Simulation summary

Task: estimate the DFT-PBEsol result for monoclinic YScGa₄N₆ (No. 8).
Answer: electron effective mass 0.47 electron masses

Task: estimate the PET-MAD-S 1.6 (machine-learned potential) result for monoclinic Zr₂CN (No. 12) (+2.4% equibiaxial strain in (001)).
Answer: energy relative to the unstrained cell 21.42 meV/atom and mean in-plane stress, positive in tension 10.82 GPa

Q: What does DFT-PBEsol give for trigonal BaCd₂P₂ (No. 164)?
A: The theoretical smallest direct gap is 0.829 eV.
Experiment gives it a band gap of 1.46 eV (powder, photoluminescence).

Task: estimate the GFN1-xTB (tight binding) result for rhombohedral In₅GaAlN₇ (No. 160) (-1.2% equibiaxial strain in (0001)).
Answer: energy relative to the unstrained cell 2.081 meV/atom and mean in-plane stress, positive in tension -1.779 GPa

Q: What does rev-vdW-DF2 give for trigonal B₂NP (No. 164)?
A: The lattice constant a is 2.639 Å, the lattice constant c is 5.190 Å, the density is 3.533 g/cm³ and the mean distance to the nearest neighbour is 1.929 Å.

Q: What does BLYP give for GaAlAs2 (P3m1)?
A: The theoretical smallest direct gap is 0.805 eV.

Task: estimate the GFN1-xTB (tight binding) result for trigonal Si₆Ge₅Sn (No. 156) (uniaxial strain ∥ [0001]: -1%).
Answer: density of states within about 0.4 eV of the Fermi level 0.097 states/eV per atom

Q: What does DFT-PBEsol give for CoNiIn (P3m1) (+3% biaxial strain in the (0001) plane)?
A: The magnetic moment is 0.40 μB per atom.

Task: estimate the WC result for trigonal NbZr₂O₆ (No. 164) (+3.6% equibiaxial strain in (0001)).
Answer: energy relative to the unstrained cell 22.57 meV/atom and mean in-plane stress, positive in tension 9.240 GPa

Q: What does DFT-PBEsol give for a 2D form of TaNbTe₄?
A: The density of states within about 0.2 eV of the Fermi level is 0.937 states/eV per atom.

Task: estimate the DFT-r2SCAN result for tetragonal NaKHgTe₂ (No. 115) (same cell size and shape as NaAgHgTe₂).
Answer: theoretical band gap 0.76 eV

Q: What does DFT-HSE06 give for trigonal Li₂ZrN₂ (No. 164)?
A: The theoretical smallest direct gap is 3.511 eV.